Direct gap: theory against experiment

antifluorite Mg2Ge (Fm-3m). Calculations give 1.77 eV with GW (G0W0 from PBEsol), 2.30 eV with PBE0, 0.96 eV with PBE, 1.67 eV with mBJ and 1.04 eV with PBEsol. Experiment gives 1.64 eV (smallest direct gap, antifluorite, E0 transition at k = 0, tentative assignment, electroreflectance) and 1.6 eV (smallest direct gap, fluorite, Γ15 to Γ1 transition, from optical spectra).

SrP2 (P21/c). Calculations give 2.00 eV with GW (G0W0 from r2SCAN), 1.28 eV with r2SCAN, 0.80 eV with PBEsol, 1.70 eV with HSE06 and 0.77 eV with LDA. Measurements give 1.5 eV (smallest direct gap, UV-vis spectroscopy).

1T-HfSe2 (P-3m1). Calculations give 1.99 eV with mBJ, 1.38 eV with PBE, 2.01 eV with GW (G0W0 from LDA), 2.57 eV with GW (G0W0 from HSE06) and 2.90 eV with PBE0. Measurements give 2.02 eV (smallest direct gap, 1T, reflectivity).

Ba5Nb4O15 (P-3m1). Calculations give 4.50 eV with GW (G0W0 from r2SCAN), 2.78 eV with LDA, 2.79 eV with PBEsol, 2.77 eV with PBE and 4.17 eV with HSE06. Measurements give 3.9 eV (smallest direct gap, powder, diffuse reflectance).

orthorhombic Sb2Se3 (Pnma). Calculations give 1.44 eV with HSE06, 1.49 eV with GW (G0W0 from r2SCAN), 1.19 eV with r2SCAN, 1.49 eV with GW (G0W0 from HSE06) and 0.80 eV with PBE. Experiment gives 1.22 eV (smallest direct gap) and 1.17 eV (smallest direct gap, orthorhombic, 298 K).

BiOI (P4/nmm). Calculations give 1.87 eV with PBE and 2.73 eV with HSE06. Measurements give 1.94 eV (smallest direct gap, 298 K, optical absorption).

HgIn2S4 (Fd-3m). Calculations give 0.61 eV with LDA, 2.37 eV with PBE0, 0.54 eV with PBE, 0.71 eV with PBEsol and 1.20 eV with r2SCAN. Experiment gives 1.75 eV (smallest direct gap, optical reflection).

BeTe (F-43m). Calculations give 4.17 eV with mBJ, 5.15 eV with PBE0, 4.48 eV with HSE06, 4.65 eV with GW (G0W0 from LDA) and 3.57 eV with LDA. Experiment gives 4.2 eV (smallest direct gap) and 4.1 eV (smallest direct gap, 298 K).

α-GeSe (Pnma). Calculations give 1.20 eV with GW (G0W0 from PBE), 1.38 eV with HSE06, 1.18 eV with GW (G0W0 from PBEsol), 0.79 eV with PBEsol and 0.78 eV with LDA. Experiment gives 1.21 eV (smallest direct gap, orthorhombic layered, 300 K, photoreflectance) and 1.15 eV (smallest direct gap, single crystal, room-temperature absorption).

3R-WS2 (R3m). Calculations give 2.41 eV with GW (G0W0 from PBE), 1.92 eV with PBE, 3.08 eV with PBE0, 2.32 eV with HSE06 and 1.92 eV with PBEsol. Measurements give 2.06 eV (smallest direct gap, 3R, 77 K, A exciton transition energy, exciton binding not added).

sulvanite Cu3NbSe4. Calculations give 2.74 eV with HSE06, 3.50 eV with PBE0, 3.13 eV with B3LYP, 1.98 eV with r2SCAN and 1.79 eV with PBEsol. Experiment gives 2.45 eV (smallest direct gap, powder, optical absorption).

InSe (R3m). Calculations give 1.06 eV with HSE06, 0.33 eV with PBE, 1.48 eV with PBE0@PBE, 0.59 eV with SCAN and 0.73 eV with r2SCAN. Experiment gives 1.35 eV (smallest direct gap, rhombohedral).

laurite (RuS2). Calculations give 2.37 eV with HSE06+D3 and 2.14 eV with QSGW with the vertex. Experiment gives 1.85 eV (smallest direct gap).

SbSI (Pnma). Calculations give 1.84 eV with SCAN, 1.78 eV with PBE, 1.66 eV with PBE+D3(BJ), 2.29 eV with HSE06 and 1.51 eV with LDA. In the lab it is 1.88 eV (smallest direct gap, paraelectric, along c, 298 K, E parallel to c, absorption edge).

laurite (RuS2). Calculations give 1.01 eV with TPSS, 1.15 eV with r2SCAN, 0.75 eV with GW (G0W0 from PBE), 0.73 eV with LDA and 2.95 eV with PBE0. Experiment gives 1.85 eV (smallest direct gap).

m-ZrO2. Calculations give 5.17 eV with GW (G0W0 from PBE), 3.63 eV with PBEsol, 6.07 eV with PBE0, 3.59 eV with LDA and 5.25 eV with GW (G0W0 from PBEsol). Experiment gives 5.3 eV (smallest direct gap, monoclinic, electron energy loss spectroscopy).